First-principles data

Within HISS, Be2SnZn2Te5 (Imm2, #44) is found to have a calculated E_gap of 1.2 eV. W3Rh5 (Amm2, #38) was studied in HSE12, where its calculated E_gap equals 0.0 eV. In experiments on unstrained NbRuSi (TiFeSi type, oI36, Ima2), the band gap is 0 eV (a metal, no gap). NbRuSi (P4/nmm) (on the lattice of NbCoSi) was studied in rMS-RPBEl, where its calculated E_gap equals 0.0 eV. Li4CaN2 (I4_1/amd, #141) was studied in HSE, where its calculated E_gap equals 2.3 eV. When Ba2ScTaO6 (Fm-3m) is measured, the band gap is 4.66 eV (powder, diffuse reflectance). Within DD-RSH-CAM, double perovskite Ba2ScTaO6 (Fm-3m, #225) is found to have a calculated E_gap of 5.9 eV. Within GGA-PBEsol, Ni3RhAl6 (Amm2, #38) is found to have a calculated E_gap of 0.0 eV. Experimentally, Ta2O5 (phase not stated) has a band gap of 4.0 eV. Within LDA, tantalum pentoxide (Ta2O5) (C2/m, #12) (remark: doubtful: a label or description may not fit the structure that was computed) is found to have a calculated E_gap of 3.1 eV. Ba2Ca4HfO8 (I4/mmm, #139) was studied in r²SCAN, where its calculated E_gap equals 3.4 eV. Within HSE03+SOC, CaTiIr (P4/nmm) is found to have a calculated E_gap of 0.0 eV. Within GW (G0W0 from r2SCAN), TiSn3S6Se2 (C2/m, #12) is found to have a calculated E_gap of 1.1 eV. When unstrained CuGeO3 (Pmma) is measured, the optical gap is 3.5 eV (roughly, at an unstated temperature, from the absorption edge). Within HSE03, orthorhombic CuGeO3 (Pmma) (+1% biaxial strain in the (001) plane, other dimensions held) (remark: not the ground state) is found to have a calculated E_gap of 3.1 eV. Within rev-vdW-DF2, K2AgSb (Cmcm, #63) is found to have a calculated E_gap of 1.2 eV. In experiments on unstrained Sr2CuO3 (single-chain cuprate, Immm), the band gap is 1.5 eV. distrontium cuprate (Sr2CuO3) (Immm, #71) ((001) biaxial strain, ε = +1.2%) was studied in r²SCAN, where its calculated E_gap equals 0.0 eV. Bi6WO12 (R-3, #148) (under +1.5% shear between [1-100] and [11-20]) was studied in HSE, where its calculated E_gap equals 3.4 eV. Pb5S4Te (R-3m, #166) ((11-20) biaxial strain, ε = +2%) was studied in PBE0, where its calculated E_gap equals 1.4 eV. Within PBEsol+D3(BJ), InAl2P2Sb (I-4m2, #119) is found to have a calculated E_gap of 0.9 eV. Within TASK, Mn2Cd2SSe3 (R3m) (remark: not the ground state) is found to have a calculated E_gap of 0.5 eV. Within HISS+SOC, Ga3Al3As4Sb2 (Cm, #8) is found to have a calculated E_gap of 0.9 eV. Within LDA, HfSnS4 (Cm, #8) is found to have a calculated E_gap of 1.0 eV. Within r²SCAN, Fe2Al3Ga (C2, #5) is found to have a calculated E_gap of 0.4 eV. When Fe3Al (Fm-3m) is measured, the band gap is 0 eV (metallic, no gap). D03 triiron aluminide was studied in HSE12s, where its calculated E_gap equals 0.0 eV. Within HSE, HfSn3O8 (Pm, #6) is found to have a calculated E_gap of 3.9 eV. La2LuScO6 (P-6m2, #187) was studied in r2SCAN+D3(BJ)-ATM, where its calculated E_gap equals 2.1 eV. Within HSE, Ca4Ir2PdPtZn2 (Cm, #8) is found to have a calculated E_gap of 0.0 eV.